- NiRb2Sb2 (100) surface (space group Cmcm), 14.7 Å film: vdW-DF3-opt1 ionization potential (IP) 2.88 eV
- Pb3SeZr5 (space group P63/mcm), Zr_Pb⁰ defect, 36-atom cell, from the pure elements: r2SCAN+SOC (remark: doubtful: it includes the strain energy of another functional's geometry) defect formation enthalpy ΔHf 1.75 eV
- O4SiZn2 (space group I-42m): rigid-ion Morse (force field) lowest zone-center optical phonon frequency (negative if imaginary) 190.8 cm⁻¹
- NiSn4 (100) surface (space group P4/nbm), 12.5 Å film: GGA-PBEsol surface energy σ 0.79 J/m^2
- AuCuIn2Te4 (space group I-4): HSE06 hybrid DFT enthalpy of formation -0.38 eV atom⁻¹
- ReGa3 (space group P42/mnm), (100) surface, 12.9 Å film: GGA-PBEsol DOS within ~0.2 eV of EF 0.512 states/eV per atom
- F8MgY2 (001) surface (space group C2/m), 12.9 Å film: r2SCAN meta-GGA ionization potential (IP) 8.21 eV
- Pt8Ti (space group I4/mmm): r2SCAN meta-GGA lattice parameter a 8.351 Å, lattice parameter c 3.911 Å; vs measured: a = 8.312, c = 3.897 Å (diffraction)
- Hf2SSe5Ta, V_Se⁰ defect (site 1 of 5) in a sheet, 27-atom cell: optB88-vdW (remark: doubtful) DOS within ~0.4 eV of EF 0.382 states/eV per atom
- Rb4SeTe (space group R-3m): GGA-PBEsol shear modulus (VRH average) 6.13 GPa, aggregate Young's modulus Y (VRH) 16.06 GPa, elastic constant C11 21.66 GPa, elastic constant C12 10.09 GPa, elastic constant C13 10.43 GPa, elastic constant C33 22.09 GPa
- Al3Fe2Ru (space group P4/mmm), Ru_Al⁰ defect (8-fold site), 24-atom cell: HSE06 hybrid DFT DOS within ~0.4 eV of EF 0.310 states/eV per atom, spin polarization near EF -23.11 %, net spin magnetisation per cell 21.95 μB, largest atomic spin magnetic moment 2.752 μB
- ScZrZn3, (010) film, about 13 Å thick (on the ordered crystal's own axes), with Lu for the outermost Sc: HSE06 hybrid DFT work function Φ 2.83 eV
- antiperovskite OSnSr3 (space group Pm-3m), Ge_Sn defect, 1 in 7: rev-vdW-DF2 (remark: doubtful: it includes the strain energy of another functional's geometry) substitution energy 0.40 eV
- Cl5CsNiRb (space group Imm2): r2SCAN meta-GGA theoretical density 3.021 g/cc, nearest-neighbor distance averaged over all atoms 2.551 Å, lattice parameter a 7.065 Å, b 7.285 Å, lattice parameter c 9.705 Å, Cs–neighbour distance averaged over the 10 closest atoms 3.551 Å
- MgO7Zn6 (space group R3m), V_Zn⁰ defect (site 3 of 6), 42-atom cell: r2SCAN meta-GGA (remark: doubtful: the moment doesn't fit the electron count, so bands are partly filled on this k-mesh) net spin magnetisation per cell 1.85 μB, largest atomic spin magnetic moment 0.379 μB
- AcZn2PN4 (space group I-42m), C substituting for N, 1 in 16: r2SCAN meta-GGA substitution energy 2.97 eV
- Co2SnGe (space group P21/c), (001) surface, 5.4 Å film: HISS (remark: doubtful: it includes the strain energy of another functional's geometry) surface energy σ 0.15 J/m^2
- Si2Ta (space group P3212), Co_Si defect, 1 in 18: r2SCAN meta-GGA substitution energy 1.15 eV
- SZr2 (11-20) surface (space group P-3m1), 3.5 Å film: r2SCAN+SOC surface energy σ 1.69 J/m^2
- Cu3Pd3Pt (space group R-3): GGA-PBEsol lowest zone-center optical phonon frequency (negative if imaginary) 90.30 cm⁻¹
- AgCo (11-20) surface (space group P3m1), 4.0 Å film: r2SCAN meta-GGA nearest-neighbor distance averaged over all atoms 2.481 Å, extent of the slab's atomic coordinates along the surface normal 2.921 Å, minimum atomic pair distance r_min 2.185 Å
- Fe5B2Si (space group I4/mcm), Pt substituting for Si, 1 in 4: GGA-PBEsol (remark: doubtful: it relaxed to a cell whose proportions differ from the given one's by over 8%) substitution energy 2.68 eV
- Pt2ScZn (100) surface (space group I-4m2), 5.7 Å film: DFT-LDA (remark: doubtful: it includes the strain energy of another functional's geometry) surface energy σ 2.10 J/m^2
- Heusler AlCo2Nb (space group Fm-3m): HSE06 hybrid DFT (remark: doubtful: the average over energy may be far from the value at the Fermi level itself, and can even change the other way) spin polarization near EF -1.89 %